Formula, Space group, Theory, Result, experimental value
Cd6 Se5 Te1, "R3, no. 146", MACE-MPA-0 (machine-learned potential), c44 11.35 GPa, -
La2 O6 Pb1 Ti1, "R3̄, no. 148", MACE-MPA-0+D3(BJ) (machine-learned potential), c44 27.23 GPa; VRH Poisson's ratio 0.347; polycrystalline longitudinal elastic wave velocity vl 4.726 km/s; shear sound speed (polycrystalline) 2.290 km/s; Debye temperature from elastic constants 311.3 K, -
Ge2 Pd6 Si1, "P6̄, no. 174", PET-OMAD-S (machine-learned potential), c44 72.94 GPa, -
rock-salt ZrC, "Fm3̄m, no. 225", GGA-PBEsol, c44 155.6 GPa, "C44 = 159 GPa (rock salt, single crystal)"
Cd2 Pb2 S5 Sn1, "R3m, no. 160", PET-MAD-S 1.6 (machine-learned potential), c44 29.27 GPa; VRH Poisson's ratio 0.334; polycrystalline longitudinal elastic wave velocity vl 3.833 km/s; shear sound speed (polycrystalline) 1.915 km/s; Debye temperature from elastic constants 223.2 K, -
L12 YAl3, Pm-3m, vdW-DF-cx, c44 66.32 GPa; VRH Poisson's ratio 0.181; polycrystalline longitudinal elastic wave velocity vl 6.677 km/s; shear sound speed (polycrystalline) 4.168 km/s; Debye temperature from elastic constants 511.3 K, -
cubic perovskite PbTiO₃, -, GGA-PBEsol, c44 100.7 GPa; VRH Poisson's ratio 0.278; polycrystalline longitudinal elastic wave velocity vl 6.210 km/s; shear sound speed (polycrystalline) 3.442 km/s; Debye temperature from elastic constants 497.8 K, "C44 = 62 GPa (cubic paraelectric, 783 K); PbTiO3 (tetragonal perovskite, P4mm): Poisson's ratio = 0.2; PbTiO3 (P4mm): Debye temperature = 337 K (polycrystal, calorimetric, specific heat)"
ordered InP₀.₈Sb₀.₂, "I4̄, no. 82", MACE-MPA-0 (machine-learned potential), "c44 34.72 GPa; VRH Poisson's ratio 0.319; theoretical Vickers hardness (Hv, empirical model) 3.824 GPa; polycrystalline longitudinal elastic wave velocity vl 4.441 km/s; shear sound speed (polycrystalline) 2.289 km/s; Debye temperature from elastic constants 250.8 K", -
Ga3 P1 Sb2, "I4̄m2, no. 119", GGA-PBEsol, c44 44.06 GPa, -
N3 Sc2 Y1, "I4/mmm, no. 139", SevenNet-l3i5 (machine-learned potential), c44 125.6 GPa; VRH Poisson's ratio 0.213; polycrystalline longitudinal elastic wave velocity vl 8.359 km/s; shear sound speed (polycrystalline) 5.046 km/s; Debye temperature from elastic constants 711.3 K, -
In2Ga3AlN6, P3m1, PET-OMAD-S (machine-learned potential), "c44 63.95 GPa; VRH Poisson's ratio 0.294; theoretical Vickers hardness (Hv, empirical model) 11.55 GPa; polycrystalline longitudinal elastic wave velocity vl 6.580 km/s; shear sound speed (polycrystalline) 3.555 km/s; Debye temperature from elastic constants 508.1 K", -
Co3 Fe2 Ni3, "P4̄m2, no. 115", PET-OMat-S (machine-learned potential), c44 138.0 GPa, -
Cu1 Mg4 Se5, "I4/mmm, no. 139", SevenNet-0 (machine-learned potential), c44 27.05 GPa; VRH Poisson's ratio 0.297; polycrystalline longitudinal elastic wave velocity vl 4.669 km/s; shear sound speed (polycrystalline) 2.507 km/s; Debye temperature from elastic constants 305.2 K, -
InBP2, P3m1, PET-OMat-S (machine-learned potential), c44 45.32 GPa, -
ordered In₀.₅Ga₀.₅Sb, "P3m1, no. 156", PET-OMAD-S (machine-learned potential), "c44 18.67 GPa; VRH Poisson's ratio 0.292; theoretical Vickers hardness (Hv, empirical model) 3.201 GPa; polycrystalline longitudinal elastic wave velocity vl 3.577 km/s; shear sound speed (polycrystalline) 1.940 km/s; Debye temperature from elastic constants 204.0 K", -
Mg1 O1, "P6₃mc, no. 186", SevenNet-l3i5 (machine-learned potential), c44 43.30 GPa; VRH Poisson's ratio 0.321; polycrystalline longitudinal elastic wave velocity vl 8.087 km/s; shear sound speed (polycrystalline) 4.153 km/s; Debye temperature from elastic constants 600.0 K, "Mg1 O1 (Fm-3m): transverse speed of sound = 6.041 km/s, Debye temperature = 945 K (300 K, from elastic constants); Mg1 O1 (phase not stated): Poisson's ratio = 0.18 (zero pressure); Mg1 O1 (rock salt, Fm-3m): longitudinal speed of sound = 9.696 km/s (293 K, Hill average of single-crystal constants, resonance)"